First-principles data

Task: estimate the r²SCAN result for triclinic Pd2Au5AgHg [P1, triclinic].
Answer: density of states within about 0.4 eV of the Fermi level 0.320 states/eV per atom

Q: What does r²SCAN give for tetragonal Fe4CoBi4 [I4/m, tetragonal]?
A: The density of states within about 0.2 eV of the Fermi level is 0.482 states/eV per atom, the spin polarisation near the Fermi level is -2.66 % and the largest spin moment on one atom is 2.867 μB.

Task: estimate the rev-vdW-DF2 result for monoclinic HfCl4 [P2/c, monoclinic] (+2% equibiaxial strain in (001)).
Answer: volume 28 Å³/atom
When unstrained HfCl4 (P2/c) is measured, the volume is 27.35 Å³/atom (diffraction).

Task: estimate the r²SCAN result for trigonal Ru7Al2 [P-3m1, trigonal].
Answer: calculated band gap 0.0 eV

Task: estimate the OFR2 result for Sr2CuO2ClI [I4mm].
Answer: density of states within about 0.2 eV of the Fermi level 0.127 states/eV per atom

Q: What does r²SCAN give for tetragonal MgCuZn2Se4 [I-42m, tetragonal] ([100] axis strained uniaxially by -2%) (remark: doubtful: the average over energy may be far from the value at the Fermi level itself, and can even change the other way)?
A: The density of states within about 0.2 eV of the Fermi level is 0.630 states/eV per atom.

Q: What does r2SCAN+D3(BJ) give for ZrSe3 [Cmcm] (-1% biaxial strain in the (010) plane)?
A: The longest distance from Zr to its first shell of neighbours is 2.857 Å and the strain normal to the (010) plane is 0.478 %.

Q: What does GGA-PBEsol give for orthorhombic Mg2TiO4 [Imma, orthorhombic] (pressurized to 4 GPa)?
A: The volume is 10 Å³/atom.

Task: estimate the PET-OMat-S (machine-learned potential) result for ScPt5As [P4/mmm] (on the lattice of YPt5As).
Answer: shear modulus (Hill average) 50.37 GPa, Young's modulus (Hill average) 134.9 GPa, elastic constant C11 205.0 GPa, elastic constant C12 112.3 GPa, elastic constant C13 107.6 GPa and elastic constant C33 194.6 GPa

Q: What does r²SCAN give for Li4BiMn3O8 [R-3m]?
A: The calculated gap between filled and empty bands at the mesh's k-points, which can be wider than the band gap (0 if under 0.1 eV) is 0.00 eV.

Q: What does r²SCAN give for La2Pd2Ag [Cmmm] (-2% biaxial strain in the (001) plane)?
A: The calculated band gap is 0.0 eV.

Q: What does GGA-PBEsol give for Ga2SbAs [Ima2] (remark: doubtful: a label or description may not fit the structure that was computed)?
A: The energy relative to the Cmmm order is 14.46 meV/atom.

Q: What does PET-OMAD-S (machine-learned potential) give for orthorhombic CdBe4S3Te2 [Imm2, orthorhombic]?
A: The bulk modulus is 70 GPa.

Task: estimate the r²SCAN result for In4Al2NAs5 [P3m1] (at 4.5 GPa).
Answer: change in volume -5.614 %

Task: estimate the SevenNet-0 (machine-learned potential) result for monoclinic Cu2SiTe3 [Cm, monoclinic].
Answer: volume 27 Å³/atom

Q: What does GGA-PBEsol give for rhombohedral In4Cd3 [R-3m, rhombohedral] (remark: doubtful: it relaxed to a cell whose proportions differ from the given one's by over 8%)?
A: The volume is 24 Å³/atom.

Q: What does PET-MAD-S 1.6 (machine-learned potential) give for monoclinic Tl5HF4 [C2/m, monoclinic]?
A: The formation energy is -1.4 eV/atom.

Q: What does SevenNet-0 (machine-learned potential) give for orthorhombic Ba2Lu2Se5 [Ima2, orthorhombic]?
A: The formation energy is -1.9 eV/atom.

Task: estimate the GGA-PBEsol result for tetragonal SrMgSb [I4/mmm, tetragonal] (using the CaMgSb cell parameters).
Answer: density of states within about 0.2 eV of the Fermi level 0.283 states/eV per atom

Q: What does r2SCAN0 give for monoclinic ordered SnS0.8Se1.2 [C2/m, monoclinic]?
A: The calculated smallest direct gap is 2.445 eV.

Q: What does GGA-PBEsol give for cubic Pd6Mg2B [Fm-3m, cubic]?
A: The lowest optical phonon at the zone centre (negative if imaginary) is 61.20 cm⁻¹.

Q: What does r²SCAN give for Ba5Sn [P4/mmm] (on the lattice of Ba5Ga)?
A: The elastic constant C44 is 6.34 GPa, the Poisson's ratio (Hill average) is 0.324, the longitudinal speed of sound in a polycrystal is 2.116 km/s, the transverse speed of sound in a polycrystal is 1.079 km/s and the elastic Debye temperature is 94.97 K.

Q: What does HSE give for HfTa [Pm-3m] (-2.25% biaxial strain in the (001) plane)?
A: The lowest optical phonon at the zone centre (negative if imaginary) is 127.7 cm⁻¹.

Task: estimate the LAK result for orthorhombic Co2C [Pnnm, orthorhombic].
Answer: calculated band gap 0.0 eV